DFT results

Ga$_{2}$Zr$_{3}$ (space group P4/mbm, #127), (100) slab, 3.6 Å film
functional: PBEsol
work function: 3.88 eV

AlSb (space group Cmcm, #63), (100) slab, 5.5 Å film
functional: PBEsol
work function: 4.75 eV
measured: AlSb (zincblende, F-43m): work function 4.86 eV

AgAlTe$_{2}$ (space group R-3m, #166), (11-20) slab, 6.1 Å film
functional: PBE
work function: 4.45 eV

FeB-type SiTi, (010) slab, 3.6 Å film
functional: PBEsol
work function: 4.33 eV

FeMn$_{2}$Sn (space group Ama2, #40), (100) slab, 6.3 Å film
functional: RPBE
work function: 4.02 eV

HgPt$_{3}$ (space group Pm-3m, #221), (111) slab, 4.6 Å film
functional: optB88-vdW
work function: 5.04 eV

C54 TiGe2 (space group Fddd), (010) surface, 4.3 Å film
functional: LDA
work function: 4.90 eV

CoGeIrSi, (100) film, about 14 Å thick (on the ordered crystal's own axes), with Ti for the outermost Ge
functional: r²SCAN
work function: 3.92 eV

D0a AlCu$_{3}$, (001) slab, 9.1 Å film
functional: LDA
work function: 4.66 eV

Mo3CrN4 (space group P-6m2), (11-20) surface, 5.6 Å film
functional: r²SCAN
remark: doubtful
work function: 4.25 eV

CoFe (space group R-3m, #166), (11-20) slab, 7.6 Å film
functional: LDA
work function: 3.77 eV

AgSe, (110) film, about 10 Å thick, with Te for the outermost Se
functional: r²SCAN+SOC
work function: 5.55 eV

CN$_{2}$Zr$_{3}$ (space group Immm, #71), (001) slab, 4.9 Å film
functional: PBEsol
work function: 2.68 eV

Co$_{2}$IrNi (space group Pmmm, #47), (110) slab, 4.2 Å film
functional: revPBE
remark: not the ground state
work function: 4.95 eV

TiGeSi (space group Fdd2), (110) surface, 4.2 Å film
functional: LDA
work function: 4.72 eV

rock-salt LaSe (space group Fm-3m), (001) surface, 9.2 Å film
functional: PBE
work function: 2.32 eV

MgPd, (110) film, about 9 Å thick
functional: LDA
work function: 4.32 eV

BiSb (space group P2/m, #10), (001) slab, 19.2 Å film
functional: PBE+D3(BJ)
work function: 3.99 eV

CaLa$_{5}$ (space group C2/m, #12), (010) slab, 3.8 Å film
functional: PBE
work function: 2.88 eV

CdSi$_{3}$Sr (space group I4mm, #107), (100) slab, 7.0 Å film
functional: PBE
work function: 3.56 eV

marcasite-type RuSb$_{2}$, (100) slab, 6.0 Å film
functional: PBE
work function: 4.46 eV

CoNiSi$_{2}$ (space group P2$_{1}$, #4), (001) slab, 13.3 Å film
functional: PBEsol
work function: 4.83 eV

1T-Te$_{2}$Ti, sheet, 2 layers
functional: LDA
work function: 5.12 eV
measured: Te2Ti (1T-CdI2 type, P-3m1): work function 5.5 eV ((001) face, very-low-energy electron diffraction)

Sn2Si3CGe4 (space group Imm2), (010) surface, 4.0 Å film
functional: PBE
work function: 4.35 eV